Calculated properties

Ta2MnAl3 (Cmcm) | r2SCAN | volume 15.2 Å³ per atom
Ag2S2SeSn (No. 36) | r²SCAN+rVV10 | volume 25.1 Å³ per atom
NiAs-type CrSb | r2SCAN | volume 20.9 Å³ per atom [experiment: volume = 19.88 Å³/atom (diffraction)]
LiIr2O6 (P42/mnm) | r2SCAN | volume 10.3 Å³ per atom
Te2V (No. 12) | r²SCAN+rVV10 | volume 25.9 Å³ per atom [experiment: volume = 24.47 Å³/atom (diffraction)]
LaMnSi (No. 129) | PBEsol | volume 19.7 Å³ per atom
AlCuO8W2 (No. 15), spin-paired calculation | r2SCAN | volume 10.4 Å³ per atom
B3N6NaSr4 (No. 229) | r2SCAN | volume 15.3 Å³ per atom [experiment: volume = 15.48 Å³/atom (diffraction)]